At the HSE06 level, LuNaSiO4 [Pnma] shows an E_form of -3.06 eV atom⁻¹.
At the r2SCAN level, CuMgAs [Pmmm] shows an E_form of -0.35 eV atom⁻¹.
According to r2SCAN+rVV10, Cs2NaSbSe4 [Fddd] has a total magnetic moment per atom of 0.00 μB/atom.
At the r2SCAN level, SnPtRhMn [I-4m2] shows a volume of 15.7 Å³/atom.
According to r2SCAN+rVV10, CrLi2Cl4 [C2/m] has a ρ_calc of 2.57 g/cc, an energy relative to competing phases of 7 meV atom⁻¹ and a cohesive energy of 3.58 eV atom⁻¹.
According to a Pourbaix diagram (r2SCAN, with tabulated energies of ions and oxides), Pb4IF7 [Cmcm] has a maximum fraction of atoms other than O and H dissolved or released as gas at pH 5 to 9 and 0.6 to 1 V of 100 %, a volume of solid oxygen-containing products normalised to the starting compound's volume, at its greatest Pourbaix instability between pH 5 and 9 and between 0.6 and 1 V of 0.0, a maximum aqueous decomposition free energy between pH 5 and 9 and between 0.6 and 1 V of 0.16 eV atom⁻¹ and a decimal logarithm of the peak solubility in mol/kg for 5 ≤ pH ≤ 9 and 0.6 V ≤ E ≤ 1 V of -0.30.
According to r2SCAN+D4, β-HfNBr [R-3m] has a ρ_calc of 8.12 g/cc and an energy relative to competing phases of -153 meV atom⁻¹.
At the r2SCAN level, Mn4PbSb3 [Cmcm] shows a highest magnetic moment on any atom of 3.91 μB, a μ_0M_s of 0.97 T, an abs((N_↑ − N_↓)/(N_↑ + N_↓)) at E_F of 19 % and an energy of the lowest non-ferromagnetic order relative to the ferromagnetic state of 64 meV per magnetic atom.
At the PBE level, K2VBr4 [Pbam] shows a ρ_calc of 3.28 g/cc, an energy relative to competing phases of 46 meV atom⁻¹ and a cohesive energy of 3.14 eV atom⁻¹.
According to r2SCAN, Zn3Pd5Ba4 [Amm2] has a total magnetic moment per atom of 0.00 μB/atom.
According to r2SCAN, Tl3Pt4Rb3 [Cmmm] has a total magnetic moment per atom of 0.00 μB/atom.
At the r2SCAN+U level, Mn4LiO5 [P2] shows a highest magnetic moment on any atom of 3.95 μB, a μ_0M_s of 0.00 T and an energy of the lowest non-ferromagnetic order relative to the ferromagnetic state of -71.1 meV per magnetic atom.
According to r2SCAN+U, Rb3Co2O5 [Cm] has a volume of 22.2 Å³/atom.
According to r2SCAN, Ti2MgC [P63/mmc] has a total magnetic moment per atom of 0.00 μB/atom.
According to r2SCAN, Co3TiSi2 [P6/mmm] has a ρ_calc of 6.47 g/cc, an energy relative to competing phases of 200 meV atom⁻¹, a cohesive energy of 5.12 eV atom⁻¹ and a N(E_F) of 0.51 per eV per atom.
According to PBE, HfTaGaC [P63mc] has a volume of 15.3 Å³/atom.
At the r2SCAN level, GaCoDy3S7 [P63] (remark: 4f levels left out) shows a theoretical energy band gap of 0.70 eV.
At the r2SCAN level, ScOF [I41md] shows an E_form of -3.93 eV atom⁻¹.
At the r2SCAN level, Mn2Sr2SbAs3 [Imm2] shows an E_form of -0.92 eV atom⁻¹.
At the r2SCAN level, Pb3Yb7H2 [I4/mmm] shows a highest magnetic moment on any atom of 0.15 μB, a μ_0M_s of 0.01 T, an abs((N_↑ − N_↓)/(N_↑ + N_↓)) at E_F of 60 % and an energy of the lowest non-ferromagnetic order relative to the ferromagnetic state of 0.0 meV per magnetic atom.
At the r2SCAN level, V4MnN5 [C2] shows a highest magnetic moment on any atom of 2.48 μB, a μ_0M_s of 0.24 T, an abs((N_↑ − N_↓)/(N_↑ + N_↓)) at E_F of 39 % and an energy of the lowest non-ferromagnetic order relative to the ferromagnetic state of 70.4 meV per magnetic atom.
According to r2SCAN+rVV10, BiLuTeS2 [R3m] has a total magnetic moment per atom of 0.00 μB/atom.
According to PBE, NaHF2 [I4/m] has a total magnetic moment per atom of 0.00 μB/atom.
At the PBE level, Cu2NpGe2 [I4/mmm] shows an E_form of -0.19 eV atom⁻¹.
At the r2SCAN+rVV10 level, potassium red bronze (Mo3KO9) shows an E_form of -2.19 eV atom⁻¹.
At the r2SCAN+U level, MoFe3Li3O8 [R-3m] shows a highest magnetic moment on any atom of 3.99 μB, a μ_0M_s of 1.00 T and an energy of the lowest non-ferromagnetic order relative to the ferromagnetic state of -74 meV per magnetic atom.
According to r2SCAN+rVV10, Al3Bi2Na2F17 [P-1] (spin polarisation off) has a ρ_calc of 4.88 g/cc and a cohesive energy of 4.72 eV atom⁻¹.
According to r2SCAN, harmonic, TiHfSr2O6 [I4/m] has a softest optical mode frequency at the Γ point (r2SCAN, negative for an unstable mode) of -9 cm⁻¹, a highest zone-centre mode frequency from r²SCAN, neglecting LO–TO splitting of 830 cm⁻¹, a lowest r2SCAN phonon frequency at zone-boundary points q = G/2 (negative if imaginary) of 29 cm⁻¹ and an ω_max (r2SCAN) of 830 cm⁻¹.
At the r2SCAN+U level, FeO2 [I41/amd] shows a ρ_calc of 4.16 g/cc.
According to r2SCAN+rVV10, Mn2CuNaO6 [Cmcm] has a bulk modulus K of 88 GPa.
At the r2SCAN level, MgBe2As2 [P-3m1] shows a ρ_calc of 4.02 g/cc, an energy relative to competing phases of -64 meV atom⁻¹ and a cohesive energy of 3.45 eV atom⁻¹.
According to HSE06, Rb2CsP7 [P41] has a volume of 33.6 Å³/atom.